Calculated properties

LAK run on Nb2CP MAX phase finished: average DOS within approximately ±0.4 eV of the Fermi level = 0.325 states/eV per atom
PET-OMat-S (machine-learned potential) run on Ge3N4 (space group P31c, #159), neutral N vacancy (VN) (site 2 of 4), 28-atom host supercell, Ge-rich regime finished: E_f = 2.19 eV
GGA-PBEsol run on In2GeSiO7 (space group Cm), F substituting for O (site 5 of 5), 1 in 21 finished: unit-cell edge length a = 6.674 Å, unit-cell parameter b = 8.852 Å, unit cell dimension c = 4.861 Å, mean dopant–nearest-neighbour distance = 1.683 Å, change in average atomic volume = 2.413 %
HSE06@PBE run on Tl3GeF7 (space group P4/mbm) finished: calculated energy band gap = 4.71 eV
GGA-PBEsol run on YScInN3 (space group P3m1) (remark: doubtful: it includes the strain energy of another functional's geometry) finished: ΔH_f = -1.24 eV/atom
RPBE run on WC-type NbN (space group P-6m2, #187), (11-20) facet, film thickness 8.9 Å finished: work function Φ = 3.93 eV [experimental value: NbN (phase not stated): work function 3.92 eV]
GGA-PBE run on orthorhombic MgSiN2, (100) facet, film thickness 13.3 Å finished: electron affinity (EA) = 2.60 eV
PET-OMat-S (machine-learned potential) run on Be2YNbSi2 (space group P-3m1, #164) finished: ΔH_f = -0.57 eV/atom
GGA-PBE run on IrCo3 (space group Cmc21), (110) surface, 4.4 Å film finished: work function Φ = 4.83 eV
PBE0@PBE run on LaSO (space group Cmce, #64), (110) facet, film thickness 5.4 Å finished: calculated minimum direct band gap = 4.096 eV
PET-OMat-S (machine-learned potential) run on Ir3Co8Ni3 (space group P3m1, #156) finished: Hill-averaged shear modulus G_H = 103.5 GPa, Young's modulus E in the Hill approximation = 265.2 GPa, elastic stiffness c11 = 369.7 GPa, elastic stiffness c12 = 143.2 GPa, elastic stiffness c13 = 109.0 GPa, elastic stiffness c33 = 356.1 GPa
GGA-PBEsol run on LiNbO3-type LiTaO3, (11-20) facet, film thickness 7.7 Å finished: E_vac − E_VBM = 7.02 eV
r²SCAN run on epsilon-Au3In, (100) facet, film thickness 7.1 Å finished: average DOS within approximately ±0.2 eV of the Fermi level = 0.449 states/eV per atom
SevenNet-l3i5+D3(BJ) (machine-learned potential) run on ordered Mg0.5Cd0.5O (space group P-4m2, #115) finished: mixing energy relative to CdO and MgO in the F-43m structure = 8.688 meV per atom
WC run on Ga4Al4P3As5 (space group Pm, #6) finished: calculated largest gap near E_F = 1.019 eV, calculated E_gap (HOMO-LUMO) = 1.019 eV
r²SCAN+D4 run on InGaS2, neutral In vacancy in a sheet, 36-atom cell (remark: doubtful) finished: electron affinity (EA) = 6.39 eV
PW91 run on Ga2PSb (space group P3m1), (11-20) surface, 4.1 Å film (remark: doubtful: it includes the strain energy of another functional's geometry) finished: specific surface energy = 0.34 J/m^2
rSCAN run on zinc-blende ZnS, neutral Zn vacancy (VZn), 32-atom supercell (remark: doubtful: the moment doesn't fit the electron count, so bands are partly filled on this k-mesh) finished: calculated largest gap near E_F = 2.740 eV, calculated E_gap (HOMO-LUMO) = 0.000 eV [experimental value: undoped ZnS (F-43m): band gap 3.7 eV (295 K, optical transmission)]
revPBE+D3(BJ) run on 2H-SnS2 (space group P-3m1), sheet, 4 layers finished: conduction-band effective mass = 0.40 m₀
GGA-PBEsol run on WHfTi2O8 (space group P2, #3) finished: ΔH_f = -2.90 eV/atom
GGA-PBE run on MgSc2Al, (110) film, thickness ≈ 7 Å, Ag substituted for the outermost Mg finished: average DOS within approximately ±0.2 eV of the Fermi level = 0.942 states/eV per atom
WC run on Pt3ZnS6 (space group Cmmm, #65) (remark: doubtful: it includes the strain energy of another functional's geometry) finished: ΔH_f = -0.46 eV/atom
GGA-PBE run on NbBi (space group I41md, #109), (110) facet, film thickness 4.1 Å finished: ⟨d_NN⟩ = 2.709 Å, separation of the film's two opposite outermost atomic planes = 3.595 Å, smallest interatomic separation = 2.562 Å
rev-vdW-DF2 run on Sn4SSe2Te (space group Pm, #6) finished: avg. interlayer spacing = 11.67 Å
optB88-vdW run on ordered NiGe0.5Si0.5 (space group Pmn21, #31), (100) facet, film thickness 10.2 Å finished: work function Φ = 4.63 eV
GGA-PBE run on CdMnTe2 (space group R3m, #160), (11-20) facet, film thickness 4.6 Å (remark: not the ground state) finished: magnetization M = 1.25 μB/atom
RPBE run on Cu3P (space group P-3c1), neutral Cu vacancy (next to 3 P), 24-atom cell finished: average DOS within approximately ±0.4 eV of the Fermi level = 0.178 states/eV per atom
GGA-PBEsol run on SrZn2P2 (space group P-3m1) finished: unit-cell edge length a = 4.048 Å, unit cell dimension c = 7.022 Å [experimental value: a = 4.1 Å (powder, Guinier X-ray diffraction)]
PET-OMAD-S (machine-learned potential) run on ordered ReSi0.5Ge0.5 (space group P21, #4), (100) facet, film thickness 14.5 Å finished: specific surface energy = 2.12 J/m^2
GGA-PBE run on GeSi2N4 (space group I-42d, #122), neutral Si-on-Ge antisite (SiGe), 28-atom supercell, referenced to the pure elements finished: E_f = -2.27 eV
PBEsol+D3(BJ) run on MgSnO2 (space group Pm, #6), Al-for-Mg substitution (AlMg) (site 2 of 3), 1 out of 6 (remark: doubtful: it includes the strain energy of another functional's geometry) finished: substitutional energy = 0.84 eV
PET-OMat-S (machine-learned potential) run on ScHfZr2N (space group Cmc21, #36) finished: Hill-averaged shear modulus G_H = 57.30 GPa, Young's modulus E in the Hill approximation = 145.1 GPa, largest normal-mode wavenumber at the simulation cell's Brillouin-zone center = 557.2 cm^-1, mixing energy relative to ScZr3N and ScHf3N in the Cmcm structure = -5.981 meV per atom, ν_VRH = 0.266, polycrystalline longitudinal sound velocity = 4.954 km/s